DFT results

DFT-r2SCAN gives Cr3 Hf2 Mn1 (R-3m) (+3.6% strain applied along the [11-20] axis) a lattice constant a of 4.960 Å, a lattice constant c of 12.03 Å, a density of 10.78 g/cm³, a mean distance to the nearest neighbour of 2.600 Å, a shortest distance from Mn to its first shell of neighbours of 2.464 Å and a longest distance from Mn to its first shell of neighbours of 2.480 Å.
DFT (LDA) gives Fe3 Nb2 Sn2 (R3m) a formation energy of -0.27 eV/atom.
vdW-DF-C09 predicts that Zr3MoN4 (Pmm2) has a formation energy of -1.82 eV/atom.
DFT-PBEsol predicts that Cu1 Fe2 Pd4 Pt1 (Cmmm) (P = 8 GPa) has a volume of 13.2 Å³/atom.
DFT-PBEsol gives Co3Al2Ge2 (Immm) (-1% biaxial strain in the (100) plane) a density of states within about 0.2 eV of the Fermi level of 0.487 states/eV per atom, an energy relative to the unstrained cell of 2.451 meV/atom and a mean in-plane stress, positive in tension of -3.018 GPa.
DD-r²SCANH predicts that Pb4CdSTe4 (R-3m) (+1.6% biaxial strain in the (0001) plane, other dimensions held) has a calculated smallest direct gap of 1.164 eV.
DFT (LDA) predicts that zinc blende CdS (remark: doubtful) has a mean electronic relative permittivity of 6.855 and a long-wavelength refractive index (mean over directions) of 2.618. Measurements on it find an electronic permittivity of 5.27 (zincblende) and a refractive index of 2.5 (hawleyite, at 589 nm).
DFT (LDA) predicts that PNO (P32) (remark: doubtful: it includes the strain energy of another functional's geometry) has a formation energy of -1.40 eV/atom. Experimentally, PNO (alloy, I-42d) has a formation enthalpy of -371.7 kJ/mol (298 K, high-temperature solution calorimetry in sodium molybdate melt).
SCAN+rVV10 predicts that Ba3GaO5 (I4/mcm) has a volume of 16.9 Å³/atom.
DFT-r2SCAN gives S6 Sb3 Sc1 (R-3) a mean electron effective mass of 0.89 m_e.
PET-OMat-S (machine-learned potential) gives Mg1 Pt1 Ti1 Zn1 (F-43m) (remark: without LO-TO splitting) a highest zone-center phonon frequency of 286 cm-1.
r²SCAN+D4 gives As1 F5 K2 O1 (I4mm) a volume of 15.1 Å³/atom.
r²SCAN+SOC predicts that Co3 Ga1 Sc2 (R-3m) (P = 5 GPa) has a density of states within about 0.2 eV of the Fermi level of 1.092 states/eV per atom.
DFT-r2SCAN predicts that Ba2 Cd1 O6 W1 (I4/m) (P = 6 GPa) (remark: without LO-TO splitting) has a highest zone-center phonon frequency of 866 cm-1. In experiments on Ba2 Cd1 O6 W1 (Fm-3m) at ambient pressure, the highest zone-centre phonon is 845 cm⁻¹ (powder, Raman).
r²SCAN+SOC gives Ge1 Ta1 W1 (P4/nmm) a density of states within about 0.2 eV of the Fermi level of 0.625 states/eV per atom.
MS-B86bl gives Fe3 Mo1 Si2 (P4/mmm) (+1.6% strain applied along the [001] axis) a density of states within about 0.2 eV of the Fermi level of 0.444 states/eV per atom, an energy relative to the unstrained cell of 3.194 meV/atom and a uniaxial stress, positive in tension of 5.684 GPa.